Cu5MnBr12 (copper manganese bromide) in C2/m / r²SCAN+U+rVV10 / mean Bader charge (Cu) 0.81 e / mean Bader charge (Mn) 1.34 e / mean Bader charge (Br) -0.45 e
BaFeRhO6 (barium iron rhodium oxide) in P312 / r²SCAN+U / distance to the next valence band of its spin 0.12 eV
Sc-Ni-In compound Sc3Ni3In in Cmcm / DFT (r2SCAN) / unscreened plasma energy of free electrons 3.16 eV / least unscreened plasma energy over polarisations 2.09 eV / lowest plasmon 13.35 eV / plasmonic quality −ε1/ε2 at 633 nm 0.05 / sunlight absorbed by an opaque piece 41 % / daylight through a 10 nm film 25 %
Bi3BS6 in Cmc21 / r²SCAN shifted to the HSE06 gap / refractive index at long wavelengths 3.31 / electronic permittivity 11.0 / refractive index at 589 nm 4.04 / birefringence at long wavelengths 0.134 / birefringence at 589 nm 0.184 / onset of direct absorption at 1 per μm 2.31 eV
La2Au3ZnSi4 (lanthanum gold zinc silicide) in P-4m2 / DFT (r2SCAN) / electrons per atom (filled shells, La 5d) 2.3 / band centre from the Fermi level (filled shells, La 5d) -3.02 eV / electrons per atom (filled shells, La 4f) 0.2 / band centre from the Fermi level (filled shells, La 4f) -1.99 eV / electrons per atom (filled shells, Au 5d) 9.5 / band centre from the Fermi level (filled shells, Au 5d) -6.01 eV
Mg-Pd-Au-Zn compound Mg2PdAu4Zn in P4/mmm / DFT (r2SCAN) / resistivity times mean free path along worst axis 11.1 ×10⁻¹⁶ Ω m²
Sc2TiNbN4 (scandium titanium niobium nitride) in P2/m / DFT (r2SCAN) / mean Bader charge (Sc) 1.79 e / mean Bader charge (Ti) 1.86 e / mean Bader charge (Nb) 1.98 e / mean Bader charge (N) -1.85 e
Rb2Ce2MgS6 (rubidium cerium magnesium sulfide) in C2/m / r²SCAN + SOC / valence spin splitting 0.00 meV / valence spin splitting coefficient α 0.00 eV Å / conduction spin splitting 0.00 meV / conduction spin splitting coefficient α 0.00 eV Å
Pt-Zn-In compound Pt6ZnIn in P4/mmm / DFT (r2SCAN) / field gradient Vzz (Zn) -0.20 ×10²¹ V/m² / field gradient's asymmetry (Zn) 0.00 / quadrupole coupling size (Zn) 0.586 MHz / highest NQR line (Zn) 0.176 MHz / field gradient Vzz (In) 1.00 ×10²¹ V/m² / field gradient's asymmetry (In) 0.00
YMgCo4 in F-43m / DFT (r2SCAN) / mean Bader basin volume (Y) 14.3 Å³ / mean Bader basin volume (Mg) 5.9 Å³ / mean Bader basin volume (Co) 16.6 Å³
tetradymite-type Sb2Te2Se / GW (G0W0@HSE06) / computed band gap 0.44 eV [lab value: band gap = 0.34 eV (296 K, optical transmission)]
C8H21NO3Se in P-1 / hybrid DFT (HSE06) / computed band gap 6.08 eV
Rh6B2P in C2/m / DFT (r2SCAN) / bulk modulus 232 GPa
ZnTi4N3 (zinc titanium nitride) in P6_3/mmc / DFT (r2SCAN) / absorption of a small sphere in water (400 to 700 nm) 20 μm²/μm³ / absorption of a small sphere in water (700 to 1350 nm) 5.0 μm²/μm³
Sc-Mg-Pd compound ScMg3Pd12 in P4/mmm / DFT (r2SCAN) (remark: metallic, and in good metals electrons carry most of the heat) / bulk over shear modulus 3.28 / longitudinal sound speed 4.67 km/s / transverse sound speed 2.18 km/s / mean sound speed 2.45 km/s / Debye temperature 294 K / minimum lattice thermal conductivity 0.81 W/(m K)
Ba-Pd-Cu compound Ba4PdCu in P2/m / r²SCAN+rVV10 / shear modulus 5.5 GPa / Young's modulus 14.4 GPa / Poisson ratio 0.31 / density 4.43 g/cm³ / hydrostatic bulk modulus 12.1 GPa / universal anisotropy index 0.73
Li3Sc3RhO8 (lithium scandium rhodium oxide) in R-3m / r²SCAN shifted to the HSE06 gap / refractive index at long wavelengths 2.12 / electronic permittivity 4.49 / refractive index at 589 nm 1.82 / birefringence at long wavelengths 0.195 / birefringence at 589 nm 0.797 / onset of direct absorption at 1 per μm 1.83 eV
Ti2Pt9Ga in P4/mmm / DFT (r2SCAN) / electrons per atom (filled shells, Ga 4p) 2.2 / band centre from the Fermi level (filled shells, Ga 4p) -5.04 eV
Li4Pa3S8 (lithium protactinium sulfide) in C2 / DFT (r2SCAN) / net magnetic moment 0.00 μB per atom
Sr2Ag2F7 in C2/m / hybrid DFT (HSE06) / computed least direct gap 1.36 eV
Sr2FeO4 in I4/mmm / r²SCAN+U / width of hyperbolic range 0.95 eV / mean interband ε2 from 800 to 2500 nm 1.6
Sc-Co-Al compound ScCoAl4 in Cmcm / DFT (r2SCAN) / mean Bader basin volume (Sc) 11.9 Å³ / mean Bader basin volume (Co) 28.5 Å³ / mean Bader basin volume (Al) 13.8 Å³
CsRbBr2 in P4/mmm / r²SCAN+rVV10 / field gradient Vzz (Cs) -1.70 ×10²¹ V/m² / field gradient's asymmetry (Cs) 0.00 / quadrupole coupling size (Cs) 0.141 MHz / highest NQR line (Cs) 0.030 MHz / field gradient Vzz (Rb) 0.68 ×10²¹ V/m² / field gradient's asymmetry (Rb) 0.00
Rb2Cu2CrS4 (rubidium copper chromium sulfide) in P4_2/mcm / DFT (r2SCAN) / energy above hull 0.0 meV/atom / cohesive energy 3.67 eV/atom / density 3.87 g/cm³